CaAlInO4 (P21/m, #11)
functional: DFT-LDA
energy of mixing from CaAl2O4 and CaIn2O4 in the P21/m structure: 28.56 meV/atom

BiGaO3 (R3c, #161)
functional: PET-MAD-S 1.6 (machine-learned potential)
mean lattice thermal conductivity at 300 K: 4.143 W/(m K)
lattice thermal conductivity across the c axis at 300 K: 4.044 W/(m K)
lattice thermal conductivity along the c axis at 300 K: 4.341 W/(m K)
mean lattice thermal conductivity at 300 K with a single isotope of each element: 4.146 W/(m K)

Y3PdZn2 (P-3m1)
functional: r2SCAN+SOC
density of states within about 0.2 eV of the Fermi level: 0.515 states/eV per atom

cubic strontium dichloride
functional: HSE06+D3
calculated smallest direct gap: 6.831 eV
experiment: band gap = 7.5 eV (Cl K and L2)

InAu2Sb (Pm, #6), [010] axis strained uniaxially by -0.75%
functional: rev-vdW-DF2
calculated band gap: 0.00 eV

hexagonal zirconium(II) oxide
functional: HSE06 hybrid DFT
lowest optical phonon at the zone centre (negative if imaginary): 195.4 cm⁻¹

wurtzite BeS (P63mc), +0.75% biaxial strain in the (11-20) plane
functional: r2SCAN meta-GGA
calculated smallest direct gap: 5.672 eV

MoGa3 (Pm-3m, #221)
functional: AM05
magnetic moment: 0.22 μB per atom